DFT results

When HfSnTe4 (I-4) (-2.4% biaxial strain in the (001) plane) is calculated with DFT-PBEsol, the calculated direct band gap is 0.458 eV.
We ran HSE03 on TiO2(B) (C2/m) (+3% biaxial strain in the (001) plane) and found that its calculated direct band gap is 4.117 eV. When unstrained TiO2 (anatase, I41/amd) is measured, the smallest direct gap is 3.98 eV (experiment quoted from earlier work).
We ran HSE06@PBE on NaCl-type KI (at 1.5 gigapascals) and found that its calculated direct band gap is 5.069 eV. When KI (rocksalt, Fm-3m) at ambient pressure is measured, the band gap is 6.2 eV.
We ran DFT-PBEsol on rhombohedral YCu₃S₃ (No. 148) and found that its calculated direct band gap is 1.349 eV. Experiment gives YCu3S3 (trigonal, P-3) a band gap of 1.78 eV (conductivity).
When CsKF2 (P4/mmm) is calculated with PBE+D3, the calculated direct band gap is 5.194 eV.
When rhombohedral YAlO₃ (No. 155) is calculated with HSEsol, the calculated direct band gap is 5.800 eV.
When cubic BaTiO₃ (+1.5% uniaxial deformation along [001]) is calculated with WC, the calculated direct band gap is 1.856 eV. In the lab, unstrained BaTiO3 (Pm-3m) shows a band gap of 3.41 eV (thermal gap from high-temperature equilibrium conductivity (above 600 C), conductivity minimum vs PO2).
When ZrNF (F-43m) is calculated with HSE06@PBE, the calculated direct band gap is 5.474 eV.
We ran DFT-PBE on LuAgPF (R3m) and found that its calculated direct band gap is 0.698 eV.
When rhombohedral ordered GaP₀.₆As₀.₄ (No. 160) (-2.25% equibiaxial strain in (0001), other strain components zero) is calculated with DFT-PBE, the calculated direct band gap is 1.034 eV. Measurements on GaP0.6As0.4 (alloy, F-43m) find a smallest direct gap of 2.16 eV (polycrystal, 1e+17 carriers per cm³, 300 K, electroreflectance).
When orthorhombic ordered Ti₀.₅Zr₀.₅O₂ (No. 65) (in the TiGeO₄ lattice) is calculated with DFT-HSE06, the calculated direct band gap is 4.247 eV. When unstrained Ti0.5Zr0.5O2 (alloy, Pbcn) is measured, the band gap is 3.65 eV (diffuse reflectance at room temperature).
When Al4PAs3 (Pmm2) (+2% biaxial strain in the (001) plane) is calculated with DFT-PBE, the calculated direct band gap is 1.327 eV.
We ran revTPSS on rhombohedral ordered Ga₀.₇₅Al₀.₂₅P (No. 160) (biaxially strained by +1.2% in the (0001) plane) and found that its calculated direct band gap is 1.526 eV.
When thortveitite-type In2Ge2O7 (C2/m) is calculated with vdW-DF-cx, the calculated direct band gap is 1.611 eV. Experimentally, it has a band gap of 4.43 eV.
When Ba2SnTiO6 (P4mm) is calculated with DFT-HSE06, the calculated direct band gap is 4.349 eV.
We ran PBEsol0 on cubic C (No. 227) (+3.6% equibiaxial strain in (001), other strain components zero) and found that its calculated direct band gap is 6.874 eV. Experiment gives unstrained C (diamond, Fd-3m) a smallest direct gap of 7.3 eV (298 K).
We ran DFT-PBE on orthorhombic HfSnO₄ (No. 65) and found that its calculated direct band gap is 2.405 eV.
We ran HSE06@PBE on Sn2SiGeO8 (Immm) (-0.75% biaxial strain in the (001) plane) and found that its calculated direct band gap is 3.514 eV.
We ran optB88-vdW on rhombohedral WSSe (No. 160) and found that its calculated direct band gap is 1.790 eV. In experiments on WSSe (alloy, P63/mmc), the optical gap is 1.77 eV (1 layer, micro-photoluminescence peak).
We ran HSE06@PBE on alpha-Cs₃Sb₂Cl₉ (No. 164) and found that its calculated direct band gap is 3.203 eV. As measured, Cs3Sb2Cl9 (orthorhombic beta phase, Pnma) has an optical gap of 2.98 eV (UV-vis diffuse reflectance).
When trigonal Ga₂AlN₃ (No. 156) is calculated with DFT-PBEsol, the calculated direct band gap is 2.302 eV. When Ga2AlN3 (alloy, P63mc) is measured, the band gap is 4.09 eV (film, photoluminescence peak).
We ran DFT (LDA) on rhombohedral ordered Ga₁.₅Al₀.₅O₃ (No. 146) (biaxially strained by -1.5% in the (0001) plane) and found that its calculated direct band gap is 3.192 eV. Experimentally, Ga1.5Al0.5O3 (alloy, monoclinic beta, C2/m) has a band gap of 5.15 eV (film, XPS energy loss onset).
When tetragonal Pb₂HfTiO₆ (No. 99) (biaxially strained by -1.5% in the (100) plane) is calculated with AM05, the calculated direct band gap is 2.704 eV.
We ran PBE0@PBE on orthorhombic GaAlPAs (No. 25) (-1.6% uniaxial deformation along [010]) and found that its calculated direct band gap is 2.660 eV.
We ran DFT-r2SCAN on monoclinic ordered Al₀.₈₇₅Ga₀.₁₂₅As (No. 6) and found that its calculated direct band gap is 1.758 eV.
We ran DFT-PBEsol on trigonal MgBe₂P₂ (No. 164) and found that its calculated direct band gap is 2.680 eV.
When tetragonal Bi₂O₂Se (No. 139) (+1.5% uniaxial deformation along [001]) is calculated with GW (G0W0 from PBE), the calculated direct band gap is 2.093 eV.
When hexagonal Ca₂PBr (No. 187) is calculated with DFT-r2SCAN, the calculated direct band gap is 1.769 eV.
When tetragonal B₃P₂As (No. 119) (-1% uniaxial deformation along [100]) is calculated with DFT-PBEsol, the calculated direct band gap is 0.934 eV.
We ran DFT (LDA) on monoclinic ordered Ga₀.₂₅Al₀.₇₅N (No. 6) (-3% uniaxial deformation along [100]) and found that its calculated direct band gap is 3.338 eV. Experiment gives Ga0.25Al0.75N (alloy, P63mc) a band gap of 5.2 eV (film, doped, 295 K, photoluminescence).
We ran PBE0 on tetragonal In₂GaAlSb₄ (No. 115) (+2% uniaxial deformation along [001]) and found that its calculated direct band gap is 1.256 eV.
We ran DFT (LDA) on h-BN (biaxially strained by +0.75% in the (0001) plane) and found that its calculated direct band gap is 3.370 eV. In experiments on BN (hexagonal layered, P63/mmc), the smallest direct gap is 6.36 eV (film, 300 K, photocurrent excitation spectroscopy).